1. MgRhPdZn [F-43m, no. 216]: HSE06 calculated band gap 0.00 eV
2. InBNAs [R3m, no. 160], applied [1-100]–[0001] shear of +4.5%: r2SCAN+D3(BJ) density of states within about 0.2 eV of the Fermi level 0.027 states/eV per atom
3. Ti2TaLi [P4/mmm, no. 123]: HSE06 density of states within about 0.2 eV of the Fermi level 0.964 states/eV per atom, mean Fermi velocity 2.762 10⁵ m/s
4. Mo2NiAl3 [R-3m, no. 166]: r2SCAN (remark: without LO-TO splitting) highest zone-center phonon frequency 594 cm-1
5. Nb2TiSiC4 [P3m1, no. 156], under uniaxial strain of +1.6% in the [11-20] direction: r2SCAN lowest optical phonon at the zone centre (negative if imaginary) 90.16 cm⁻¹
6. K3ScBr6 [C2/m, no. 12]: LDA (remark: doubtful: it includes the strain energy of another functional's geometry) formation energy -1.99 eV/atom
7. Cs2KLaI6 [Fm-3m, no. 225]: PET-MAD-S 1.6+D3(BJ) (machine-learned potential) volume 52.6 Å³/atom
8. Mg2TiO4 [P-3m1]: r2SCAN+D3(BJ)-ATM mean electronic relative permittivity 3.286, long-wavelength refractive index (mean over directions) 1.813, birefringence (extraordinary less ordinary index) 0.064; vs expt.: Mg2TiO4 (cubic, Fd-3m): refractive index = 1.959 (at 589 nm)
9. RbInSe [Cmcm]: r2SCAN volume 33.9 Å³/atom
10. SrBeSbH [P3m1]: PBEsol formation energy -0.64 eV/atom
11. HgWO4 [I41/a]: PBEsol formation energy -1.53 eV/atom; vs expt.: HgWO4 (C2/c): formation enthalpy = -937 kJ/mol (298 K)
12. cotunnite-type SrH2 [Pnma]: PET-OMAD-S (machine-learned potential) bulk modulus 39 GPa; vs expt.: SrH2 (P63/mmc): bulk modulus = 42.4 GPa (extrapolated to zero pressure from above about 7 GPa, at room temperature, by x-ray diffraction under compression, on a powder)
13. Mn3ZnC [Pm-3m, no. 221], biaxially strained by +2.4% in the (110) plane: r2SCAN volume 12.9 Å³/atom
14. NbSi3C4 [R3m, no. 160]: r2SCAN formation energy -0.13 eV/atom
15. Mg2ZnAs2 [P3m1, no. 156], biaxially strained by -1.5% in the (0001) plane: PET-MAD-S 1.6 (machine-learned potential) volume 19.7 Å³/atom
16. magnesium telluride [P42/mnm, no. 136]: HSE06 calculated band gap 3.24 eV; vs expt.: MgTe (F-43m): band gap = 3.6 eV
17. Li2TlAsO4 [I-42m]: PBEsol static dielectric constant 12.6
18. Mg2BeSTe2 [Imm2, no. 44]: PBEsol bulk modulus 49 GPa
19. Ir3ZnGa2 [P4/mmm, no. 123]: optB88-vdW (remark: doubtful: it includes the strain energy of another functional's geometry) formation energy -0.33 eV/atom
20. Cs3RbN6Br2 [P4, no. 75], in the unit cell of Cs3RbN6I2: PBEsol lowest optical phonon at the zone centre (negative if imaginary) 29.14 cm⁻¹, mean electronic relative permittivity 2.742, long-wavelength refractive index (mean over directions) 1.656, birefringence (extraordinary less ordinary index) -0.104
21. Ag2ZrCl6 [R-3, no. 148]: AM05 formation energy -1.13 eV/atom
22. TaAu [P4/nmm]: PBEsol lowest optical phonon at the zone centre (negative if imaginary) 94.67 cm⁻¹
23. germanium(IV) nitride [P31c, no. 159]: PBEsol mean electronic relative permittivity 5.192, long-wavelength refractive index (mean over directions) 2.279, birefringence (extraordinary less ordinary index) -0.011; vs expt.: Ge3N4 (Fd-3m): refractive index = 2.4 (Brillouin scattering combined with laser ultrasonics)
24. Y2Pt2In [Immm, no. 71]: HISS volume 21.9 Å³/atom